First-principles data

With r2SCAN meta-GGA, we obtain for rhombohedral boron carbide (R-3m) a lattice parameter a of 5.634 angstrom and a lattice parameter c of 12.08 angstrom. In the lab, it shows a = 5.6, c = 12.1 Å.
With RPBE, we obtain for a (001)-oriented film of cobalt (Co) (with a thickness of about 12 Å) a density of states N(E) averaged over approximately EF ± 0.2 eV of 1.196 states/eV per atom, a spin polarisation in the vicinity of the Fermi level of -77.26 % and a maximum atom-resolved spin moment of 1.832 Bohr magnetons.
With DFT (PBE), we obtain for the (110) surface of orthorhombic tridymite (SiO2) (C2221) (13.1 Å film) an average nearest-neighbor distance ⟨dNN⟩ of 1.603 angstrom, a film thickness measured between the outermost atomic centers of 12.03 angstrom and a minimum interatomic distance of 1.545 angstrom.
Calculations on a 2D sheet of GeBiSbTe4 (R3m) (1-layer-thick film) with r2SCAN meta-GGA yield a calculated energy gap of 0.58 eV. Experiment gives bulk GeBiSbTe4 (trigonal, R-3m) a band gap of 0.2 eV.
With DFT (PBEsol), we obtain for chalcopyrite ZnGeP2 (I-42d) a calculated largest energy gap near the Fermi level of 1.078 eV and a calculated gap between the highest occupied and lowest unoccupied levels of 1.078 eV. In experiments on it, the band gap is 2.0 eV (single crystal, absorption edge and electroreflectance).
Calculations on an anatase-type zirconium dioxide(110) slab (film thickness 5.6 Å) with DFT-LDA yield a γ_surf of 1.66 J m⁻². In experiments on ZrO2 (phase not stated), the mean surface energy is 0.6 J/m².
Calculations on a beta-silicon nitride(0001) slab (film thickness 5.9 Å) with r2SCAN meta-GGA yield a CBM depth below vacuum of 3.57 eV. As measured, Si3N4 (amorphous) has an electron affinity of 2.1 eV.
With WC, we obtain for BST50 (BaSrTi2O6) (Fm-3m) an average volume per atom of 12.2 Å^3/atom.
With PBE+D3(BJ), we obtain for a 2H-silicon carbide(10-10) slab (H-terminated 5.4 Å slab) an E_vac − E_VBM of 5.07 eV.
With MACE-MPA-0 (machine-learned potential), we obtain for Zn on the Si site (Zn_Si) (site 2 of 2) in palladium silicide (Pd2Si) (P31m) (on 1 of 9 sublattice sites) an energy of substitution of 1.09 eV.
Calculations on a PbSiGe2(11-20) slab (P3m1) (film thickness 4.2 Å) with DFT-LDA yield a CBM depth below vacuum of 4.57 eV.
With GFN1-xTB (tight binding), we obtain for Si4Sn3Ge (Fmm2) a bulk modulus B of 74 GPa.
With PET-OMat-S (machine-learned potential), we obtain for an AlGa4P4As(100) slab (Imm2) (film thickness 5.8 Å) a γ_surf of 0.77 J m⁻².
Calculations on a neutral P-on-N antisite defect (P_N) in B2NP (P3m1) (36-atom cell, μi = μi(pure element)) with LAK (remark: doubtful: it includes the strain energy of another functional's geometry) yield a ΔEf of 0.19 eV.
With DFT (PBE), we obtain for GeSiO4 (Pmn21) (remark: doubtful: it includes the strain energy of another functional's geometry) a ΔHf of -2.03 eV atom⁻¹.
With GFN1-xTB (tight binding), we obtain for Ta2NbSi9C12 (P31m) an average volume per atom of 11.9 Å^3/atom.
Calculations on Ga2PAs (Cm) (-0.75% biaxial strain in the (11-20) plane ({110} of the parent cubic lattice)) with r2SCANh yield a calculated largest energy gap near the Fermi level of 2.057 eV and a calculated gap between the highest occupied and lowest unoccupied levels of 2.057 eV. Experimentally, unstrained Ga2PAs (alloy, F-43m) has a band gap of 2.0 eV (300 K).
With PBE0@PBE, we obtain for a rock-salt strontium sulfide(110) slab (film thickness 8.6 Å) an E_vac − E_VBM of 5.30 eV.
With DFT (PBEsol), we obtain for O on the H site (O_H) (site 3 of 3) in CuBa2H6 (Cmce) (O doping level: 8.33%) a density of states N(E) averaged over approximately EF ± 0.4 eV of 0.162 states/eV per atom.
Calculations on a neutral Cs-site vacancy (V_Cs) in CsSb2S4 (P-1) (28-atom cell, μi = μi(pure element)) with r2SCAN meta-GGA (remark: doubtful: it includes the strain energy of another functional's geometry) yield a ΔEf of 3.63 eV.
With r2SCAN meta-GGA, we obtain for Sn2ZnMgO6 (R3) an electron effective mass m* of 0.27 m₀.
Calculations on a Co2AsI(11-20) slab (P-6m2) (film thickness 10.8 Å) with DFT (PBE) yield a work function of 4.51 eV.
Calculations on a neutral W vacancy (next to 6 Ge and 4 Si) in W4Ge3Si5 (Amm2) (24-atom cell, from the pure elements) with DFT-LDA (remark: doubtful: it includes the strain energy of another functional's geometry) yield a ΔEf of 2.68 eV.
Calculations on AuCu2I3 (P3m1) with DFT (PBEsol) yield a lattice parameter a of 4.265 angstrom and a lattice parameter c of 21.42 angstrom.
With DFT (PBEsol), we obtain for TiTa2C3 (P-3m1) a ΔHf of -0.79 eV atom⁻¹.
With PET-OMAD-S (machine-learned potential), we obtain for W3Ta3C5 (Cm) an elastic Debye temperature θD of 494.4 K.
With DFT (PBE), we obtain for the (10-10) surface of NiAs-type RhBi (P63/mmc) (10.9 Å film) a γ_surf of 0.71 J m⁻².
Calculations on Hf5Zr (P-6m2) with DFT (PBEsol) yield a ρ of 12.71 g/cm3, an average nearest-neighbor distance ⟨dNN⟩ of 2.907 angstrom, a lattice parameter a of 4.919 angstrom, a lattice parameter c of 6.135 angstrom, an average distance d_avg from Zr to the 11 nearest atoms of 3.096 angstrom and an average distance d_avg from Hf to the 11 nearest atoms of 3.134 angstrom.
With DFT (PBEsol), we obtain for the (100) surface of Co2Pd (Immm) (6.5 Å film) an average nearest-neighbor distance ⟨dNN⟩ of 2.406 angstrom, a film thickness measured between the outermost atomic centers of 5.229 angstrom and a minimum interatomic distance of 2.346 angstrom.
With SevenNet-0 (machine-learned potential), we obtain for CuAgCl2 (P3m1) (remark: without LO-TO splitting) a maximum zone-center phonon frequency (no LO-TO splitting) of 253 1/cm.
Calculations on Li4SiGeO6 (Cm) with DFT (PBEsol) yield an average volume per atom of 10.2 Å^3/atom.
With PBEsol+D3(BJ), we obtain for a 2D sheet of BiSbTe3 (R3m) (1-layer-thick film) a CBM depth below vacuum of 4.13 eV.